Calculated properties

Task: estimate the r2SCAN+rVV10 result for AlZn₂BiTe₂ [P3m1].
Answer: net moment 0.00 μB/atom

Task: estimate the r2SCAN, from the optical spectrum result for D022 hafnium trialuminide.
Answer: plasma energy of the free electrons 5.01 eV

Q: What does r2SCAN+rVV10 give for IrBa₆O₂ [C2/c]?
A: The bulk modulus is 10 GPa.

Q: What does DFT (r2SCAN) give for thallium indium disulfide [P6₃/mmc]?
A: The shear modulus is 25 GPa and the Young's modulus is 66 GPa.

Task: estimate the r2SCAN+rVV10 result for the Pd₃BiTe₂ (101̄0) surface [P6₃/mmc].
Answer: work function 4.76 eV

Q: What does G₀W₀@r2SCAN (with r2SCAN's spin-orbit coupling added) give for Sn₂Bi₂S₅ [P3̄m1]?
A: The theoretical least direct gap by G0W0 with spin-orbit coupling is 0.65 eV and the theoretical excess of the least direct gap over the band gap by G0W0 with spin-orbit coupling is 0.23 eV.

Q: What does r2SCAN+rVV10 give for Bi₃Pb [R3̄m]?
A: The bulk modulus is 38 GPa.

Q: What does Boltzmann equation in r2SCAN give for Cs2Rb8Cr11Te16 [Cm] (temperature: 300) (remark: without scattering by spins)?
A: The mean lattice thermal conductivity at 300 K by the Boltzmann equation in r2SCAN is 0.27 W/(m K), the lattice thermal conductivity in its worst direction at 300 K by the Boltzmann equation in r2SCAN is 0.17 W/(m K) and the ratio of the best direction's lattice thermal conductivity to the worst's at 300 K by the Boltzmann equation in r2SCAN is 2.06.

Q: What does DFT (r2SCAN) give for CoLuTe [F4̄3m]?
A: The shear modulus is 66 GPa and the Young's modulus is 167 GPa.

Q: What does DFT (r2SCAN) give for the Mo₄Ti₃C₇ (011̄3) surface [P3m1]?
A: The surface energy is 2.72 J/m2.

Task: estimate the r2SCAN+rVV10 result for Te2Se [P31].
Answer: density 5.79 g/cm³ and cohesive energy 2.57 eV/atom

Task: estimate the HSE06+D3 result for SiAsS [P1̄] (remark: with a line 91% as strong at 217 cm⁻¹).
Answer: strongest Raman line between 150 and 450 cm⁻¹ in HSE06 361 cm⁻¹

Task: estimate the DFT (r2SCAN) result for VTi₄B₄C₃ [P3̄m1].
Answer: volume 9.1 Å³/atom

Task: estimate the DFT (r2SCAN) result for ZrO(SeO3) [Pnma].
Answer: net moment 0.00 μB/atom

Task: estimate the hybrid DFT (HSE06) result for ruthenium ditelluride [Pa3̄].
Answer: highest vibration at Γ, without the longitudinal shift, in HSE06 246 cm⁻¹, strength of the strongest infrared line in HSE06 774 km/mol per formula unit, strength per volume of all the infrared lines in HSE06 14.15 km/mol per Å³, share of the strongest infrared line in the strength of all, in HSE06 84 % and frequency of the strongest infrared line in HSE06 246 cm⁻¹
Experiment gives RuTe2 (Pa-3) a highest zone-centre phonon of 247 cm⁻¹ (single crystal, 80 K, far-infrared reflectance peak).

Q: What does DFT (r2SCAN) give for SnGe₂O₆ [P4₂/mnm] (temperature: 300)?
A: The lattice thermal conductivity along c at 300 K by the Boltzmann equation in r2SCAN is 27.86 W/(m K).

Task: estimate the hybrid DFT (HSE06) result for AlCrB₂O₆ [R3̄] (temperature: 300).
Answer: share of the heat-carrying phonons' scattering that is by four-phonon collisions at 300 K by the Boltzmann equation in HSE06 2.3 % and free path beyond which half of the heat is carried at 300 K by the Boltzmann equation in HSE06 55.1 nm

Q: What does hybrid DFT (HSE06) give for Be₄HgI₁₀ [I4̄]?
A: The lattice thermal conductivity in its best direction at 300 K by the Boltzmann equation in HSE06 is 0.24 W/(m K).

Q: What does DFT (r2SCAN) give for GaCo₆P₂ [P6̄2m]?
A: The largest atomic moment is 1.48 μB, the magnetisation is 0.69 T, the size of the spin polarisation at Fermi level is 40 % and the lead of parallel spins over the best other order is 21 meV per magnetic atom.

Task: estimate the DFT (r2SCAN) result for In₃Pt₂Pd₃ [Cmmm].
Answer: spin polarisation of the current, negative for the minority spin 0.00 %, lowest plasma frequency of any direction 4.24 eV, highest plasma frequency of any direction 5.01 eV, resistivity times mean free path 16.6 10⁻¹⁶ Ω m², resistivity times mean free path, along the best axis 14.3 10⁻¹⁶ Ω m² and resistivity times mean free path, along the worst axis 18.1 10⁻¹⁶ Ω m²

Q: What does Meep, on r2SCAN give for Cu₂ThSi₂ [I4/mmm]?
A: The contrast of the mask's dense lines is 93.9 % and the mask's difference in best focus between two pitches is 6.7 nm.

Q: What does derived from AMSET without the carriers' screening of phonons (r2SCAN's bands fitted to HSE06's, with spin-orbit coupling), and from the phonons' Boltzmann equation (r2SCAN) give for SnCaN₂ [Fd3̄m] (temperature: 300)?
A: The peak figure of merit with holes at 600 K for the lattice scaled from 300 K is 0.19.

Task: estimate the DFT (PBEsol) result for Na2BaCaBi3 [P213].
Answer: net moment 0.00 μB/atom

Task: estimate the DFT (r2SCAN) result for ReBa₂LiH₆ [Fm3̄m].
Answer: energy of formation -0.46 eV/atom